DFT results

r2SCAN run on TiHfN (space group P4/nmm) finished: volume = 13.6 Å³ per atom
HSE06 run on In₂NiO₄ (space group Imma) finished: volume = 12.4 Å³ per atom
r2SCAN+rVV10 run on SnHgAg₂Te₂Se₂ (space group C2) finished: volume = 30.4 Å³ per atom
r2SCAN+rVV10 run on orthorhombic lanthanum scandate finished: volume = 13.2 Å³ per atom [measured: volume 13.31 Å³/atom (diffraction)]